{"formula": "Ga₂BAs₂Sb", "sg": "Imm2", "xc": "PET-OMat-S+D3(BJ) (machine-learned potential)", "atomic volume [Å³/atom]": 21}
{"formula": "NbZrN₂", "sg": "Pmma", "xc": "SCAN", "atomic volume [Å³/atom]": 11}
{"formula": "Nb₃Ge₅As", "sg": "C2", "xc": "MS1", "E_form [eV atom⁻¹]": -0.4}
{"formula": "ScO", "sg": "P63/mmc", "xc": "optB86b-vdW", "remark": "doubtful", "average band velocity magnitude at EF [10⁵ m/s]": 3.564}
{"formula": "GaInAlBAs₄", "sg": "Pm", "xc": "r2SCAN+rVV10", "mixing enthalpy with respect to Pmm2 In₂GaBAs₄ and Pmm2 Al₂GaBAs₄ [meV per atom]": 3.575}
{"formula": "orthorhombic perovskite MgGeO₃", "xc": "HSE06", "calculated band gap [eV]": 5.1, "experimental value": "MgGeO3 (Pbca): optical gap 5.68 eV (polycrystal, 295 K, diffuse reflectance)"}
{"formula": "MgCdO₂", "sg": "P4/mmm", "xc": "LDA", "lowest zone-centre optic mode frequency (negative when imaginary) [cm^-1]": 150.2}
{"formula": "WMoSiGe3", "sg": "Cm", "xc": "PBEsol", "elastic Debye temperature θD [K]": 533.4}
{"formula": "V₂NbC₂", "sg": "R-3m", "xc": "PBEsol", "single-crystal elastic constant C33 [GPa]": 434.1, "single-crystal elastic constant C44 [GPa]": 102.4, "Hill-averaged Poisson ratio": 0.265, "polycrystalline longitudinal sound velocity [km/s]": 8.037, "polycrystalline transverse sound velocity [km/s]": 4.542, "elastic Debye temperature θD [K]": 678.2}
{"formula": "GaIn₂PSb₂", "sg": "P3m1", "xc": "r2SCAN", "atomic volume [Å³/atom]": 30}
{"formula": "AuH₄WNS₄", "sg": "I-4", "xc": "r2SCAN+rVV10", "calculated band gap [eV]": 1.6}
{"formula": "AlN", "sg": "R3m", "xc": "PBEsol+D3(BJ)", "calculated band gap [eV]": 3.7, "experimental value": "AlN (P63mc): band gap 6.1 eV (direct)"}
{"formula": "CoSi₂", "sg": "I4/mcm", "xc": "AM05", "density of electronic states g(E) within roughly 0.4 eV on either side of the Fermi level [states/eV per atom]": 0.360}
{"formula": "MoNb₇Ta₄", "sg": "I4/mmm", "xc": "LDA", "calculated band gap [eV]": 0.0}
{"formula": "AlBN2", "sg": "Cm", "case": "+0.5% biaxial strain in the (010) plane", "xc": "optB88-vdW", "calculated band gap [eV]": 2.3}
{"formula": "L21 Fe₂MnSi", "case": "strained +3.6% in shear between [110] and [001]", "xc": "MS2", "density of electronic states g(E) within roughly 0.2 eV on either side of the Fermi level [states/eV per atom]": 0.818, "average band velocity magnitude at EF [10⁵ m/s]": 1.554, "degree of spin polarisation around EF [%]": 99.90, "highest spin moment of any atom [μ_B]": 2.323}